tetragonal AgAlSiTe4 (No. 82) by GGA-PBEsol (remark: without LO-TO splitting) → highest-frequency Γ mode without LO–TO splitting 359 cm-1
monoclinic AlIn3P3Sb (No. 6), -1.2% [100] uniaxial strain by PET-MAD-S 1.6 (machine-learned potential) → E_strained − E_unstrained 0.616 meV per atom, σ (uniaxial, tension positive) -0.623 GPa
monoclinic VNi (No. 11), ε = +1.6% along [010], all other strain components zero by HSE06 hybrid DFT → softest optical mode frequency at q = 0 (negative if unstable) 114.0 cm-1
Li2CdSiSe2STe (Cm) by r2SCAN+D3(BJ) (remark: doubtful: it includes the strain energy of another functional's geometry) → mixing energy relative to Li2CdSiSe3Te and Li2CdSiS3Te in the Cm structure -3.079 meV per atom
tetragonal Y2LaInO (No. 123), in the Y2ScInO lattice by mBEEF → computed bandgap energy 0.00 eV
monoclinic Mg3ZnSeTe3 (No. 8) by r2SCAN meta-GGA → volume 30.6 Å³ per atom
tetragonal SnPtO4 (No. 109) by GGA-PBEsol → E_f -1.13 eV/atom
cubic In2MnZnF6 (No. 225) by GGA-PBEsol (remark: without LO-TO splitting) → highest-frequency Γ mode without LO–TO splitting 455 cm-1
orthorhombic MgPtPdAu (No. 47) by PET-OMAD-S (machine-learned potential) → E_f -0.53 eV/atom
B1 CaSe, +1.5% [111] uniaxial strain by DD-RSH-CAM → computed bandgap energy 3.53 eV; vs experimental value: unstrained CaSe (NaCl structure, Fm-3m): band gap 3.85 eV (2 K, indirect, X-Gamma)
ZnCd2Se3 (P3m1), -1% uniaxial strain along [0001] by HSE06 hybrid DFT → a-axis lattice constant 4.245 Å, unit-cell parameter c 20.67 Å, theoretical density 5.425 g/cm^3, avg. NN distance r_NN 2.558 Å, d_min(Cd–first shell) 2.626 Å, longest Cd–X distance (X = first-shell neighbor) 2.646 Å
tetragonal CsBaP (No. 129) by SCAN+rVV10 (remark: doubtful) → hole conductivity effective mass (directional harmonic mean) 1.088 mₑ
VRh3 (R-3m) by DFT-LDA → near-Fermi-level density of states (DOS, window half-width ≈ 0.4 eV) 0.779 states/eV per atom
Sr2AgZn (Amm2) by r2SCAN+D3(BJ) → near-Fermi-level density of states (DOS, window half-width ≈ 0.2 eV) 0.664 states/eV per atom, average Fermi velocity 4.357 10⁵ m/s
TaAu (P4/nmm), on the lattice of TaPt by GGA-PBEsol → near-Fermi-level density of states (DOS, window half-width ≈ 0.2 eV) 0.915 states/eV per atom, average Fermi velocity 3.010 10⁵ m/s
gamma-FeSi2, under biaxial strain of +0.5% in the (111) plane by HSE06 hybrid DFT → volume 12.5 Å³ per atom; vs experimental value: unstrained FeSi2 (P4/mmm): volume 12.88 Å³/atom (diffraction)